{"formula": "Cu2HfP2 (copper hafnium phosphide)", "sg": "P-3m1, trigonal", "xc": "DFT-r2SCAN", "volume [Å³/atom]": 15.2}
{"formula": "intermetallic Au7Cu2In2", "sg": "Immm, orthorhombic", "xc": "PET-OMAD-S (machine-learned potential)", "volume [Å³/atom]": 17.3}
{"formula": "GaAl3BP5", "sg": "Cm, monoclinic", "case": "ε_[001] = -2%, uniaxial", "xc": "DFT-r2SCAN", "volume [Å³/atom]": 18.4}
{"formula": "CaAgSb", "sg": "Pnma", "case": "+0.5% biaxial strain in the (001) plane", "xc": "DFT-HSE06", "volume [Å³/atom]": 25.3, "observed": "unstrained CaAgSb (Pnma): volume 24.75 Å³/atom (diffraction)"}
{"formula": "ZnGa2Se4", "sg": "Fd-3m", "xc": "DFT-PBEsol", "volume [Å³/atom]": 21.5}
{"formula": "Na4GaBr5 (sodium gallium bromide)", "sg": "C2/m, monoclinic", "xc": "DFT-HSE06", "volume [Å³/atom]": 28.0}
{"formula": "intermetallic NbAlRu", "sg": "Pmma, orthorhombic", "xc": "DFT-r2SCAN", "volume [Å³/atom]": 15.5}
{"formula": "NbHfSe2Te2", "sg": "Cm, monoclinic", "xc": "rVV10", "volume [Å³/atom]": 26.9}
{"formula": "Ba2PdNiSb2 (barium palladium nickel antimonide)", "sg": "P-6m2, hexagonal", "xc": "DFT-r2SCAN", "volume [Å³/atom]": 29.3}
{"formula": "TiNbRh6In4", "sg": "Fmmm", "xc": "SevenNet-l3i5 (machine-learned potential)", "volume [Å³/atom]": 16.8}
{"formula": "VWSi3C5", "sg": "P3m1, trigonal", "xc": "DFT-PBEsol", "volume [Å³/atom]": 11.0}
{"formula": "HfVSe3Te", "sg": "Pm", "xc": "r2SCAN+rVV10", "volume [Å³/atom]": 24.2}